DFT results

PbBi2O4 [C2/m]
functional: r2SCAN+rVV10
density: 9.03 g/cm³
cohesive energy: 4.06 eV/atom

CsCuO [I4/mmm, no. 139]
functional: r2SCAN
volume: 24.5 Å³/atom
experiment: CsCuO (Ama2): volume = 25.60 Å³/atom (diffraction)

ScAg4 [I4/m, no. 87]
functional: r2SCAN
formation energy: -0.19 eV/atom

Ni(NH3)2I2 [C2/m, no. 12]
functional: r2SCAN+rVV10
formation energy: -0.44 eV/atom
experiment: Ni(NH3)2I2 (phase not stated): formation enthalpy = -350 kJ/mol (single crystal)

BaNi2MnO6 [P312, no. 149]
functional: r2SCAN
net magnetic moment: 0.00 μB/atom

ordered CrSBr0.5Cl0.5 [Pmm2, no. 25]
functional: r2SCAN+rVV10
density: 3.72 g/cm³
energy above competing phases: 2 meV/atom
cohesive energy: 3.92 eV/atom

GdZrAs [I4/mmm, no. 139]
functional: r2SCAN
formation energy: -1.13 eV/atom

KZn2As2 [P-3m1, no. 164]
functional: r2SCAN
volume: 23.4 Å³/atom

RbGeH3 [Pnma, no. 62]
functional: r2SCAN
volume: 18.7 Å³/atom

K2ZrSe3 [Cmc21]
functional: PBE
density: 3.34 g/cm³
cohesive energy: 4.00 eV/atom

KLiMgSn [F-43m, no. 216]
functional: r2SCAN
calculated band gap: 0.00 eV

Ba2BiNbO6 [R-3, no. 148]
functional: r2SCAN+rVV10
density: 7.15 g/cm³
energy above competing phases: 18 meV/atom
cohesive energy: 5.85 eV/atom

NaF·3H2O [Imm2, no. 44]
functional: r2SCAN+rVV10
net magnetic moment: 0.00 μB/atom

AgP2 [P21/c, no. 14]
functional: r2SCAN+rVV10
net magnetic moment: 0.00 μB/atom

Tl3Fe5O10 [R3, no. 146]
functional: r2SCAN+U
formation energy: -1.36 eV/atom

CoRhF6 [P-1, no. 2]
functional: r2SCAN+U
remark: the magnetic order is undecided
largest atomic moment: 2.71 μB
magnetisation: 0.48 T
lead of parallel spins over the best other order: -0.1 meV per magnetic atom

Dy2Pd4PbBi [P4/mmm]
functional: r2SCAN
remark: 4f moments left out
net magnetic moment: 0.00 μB/atom

Cs2Tl7I9 [Fmmm, no. 69]
functional: PBE
formation energy: -0.83 eV/atom

Fe2OCl4 [C2/m, no. 12]
functional: HSE06
calculated least direct gap: 2.95 eV
density: 2.39 g/cm³

RbAlF4 [P-4, no. 81]
functional: PBE
net magnetic moment: 0.00 μB/atom

Tl3Fe3O3(AsO4)2 [C2]
functional: r2SCAN
volume: 16.5 Å³/atom

Li4Fe3MoO8 [C222, no. 21]
functional: r2SCAN+U
largest atomic moment: 3.94 μB
magnetisation: 0.00 T
lead of parallel spins over the best other order: -122 meV per magnetic atom

cubic K2GeF6
functional: PBE0
calculated band gap: 9.51 eV

KNiRuO4 [P21/m, no. 11]
functional: r2SCAN+U
volume: 13.9 Å³/atom